First-principles data

LiNbSe3 (R-3c, #167), under 4 GPa
functional: PET-MAD-S 1.6 (machine-learned potential)
atomic volume: 21.3 Å³/atom

rhombohedral germanium selenide (R3m, #160)
functional: PET-MAD-S 1.6 (machine-learned potential)
atomic volume: 23.6 Å³/atom
measured: GeSe (Pnma): volume = 22.91 Å³/atom (diffraction)

Ir2GaPb (P-6m2, #187)
functional: GGA-PBEsol
atomic volume: 18.5 Å³/atom

Si2CGe (R3m, #160), +1.6% (0001) biaxial strain
functional: PET-OMat-S (machine-learned potential)
atomic volume: 15.7 Å³/atom

barium iron niobate (P4/mmm, #123), initialized in the P4/mmm phase
functional: GGA-PBEsol
remark: not the ground state
atomic volume: 13.0 Å³/atom

spinel CuCo2Se4
functional: LDA
atomic volume: 16.6 Å³/atom

W6CoPt (P4/mmm, #123)
functional: BLYP
remark: doubtful
atomic volume: 15.9 Å³/atom

Fe2CoPd (P4/mmm), -0.5% biaxial strain in the (001) plane
functional: EAM (force field)
atomic volume: 12.4 Å³/atom

Ga3AlSb4 (P-4m2, #115)
functional: GGA-PBE
atomic volume: 30.0 Å³/atom

La2NiSnO6 (P21/c, #14), spin-unpolarized
functional: GGA-PBE
atomic volume: 13.2 Å³/atom

SbVS4 (P-6m2, #187)
functional: rev-vdW-DF2
atomic volume: 19.9 Å³/atom

MgZn2O3 (R3, #146), +0.8% (0001) biaxial strain
functional: rigid-ion Morse (force field)
atomic volume: 11.8 Å³/atom

NbAg (Pmma, #51)
functional: GGA-PBE
atomic volume: 17.8 Å³/atom

hexagonal molybdenum phosphide, -0.8% (0001) biaxial strain
functional: PET-MAD-S 1.6 (machine-learned potential)
atomic volume: 14.3 Å³/atom
measured: unstrained MoP (P-6m2): volume = 14.35 Å³/atom (diffraction)

monoclinic InSe (C2/m)
functional: r2SCAN+rVV10
atomic volume: 26.8 Å³/atom

InGaPSb (P3m1, #156)
functional: PET-OMAD-S+D3(BJ) (machine-learned potential)
atomic volume: 26.0 Å³/atom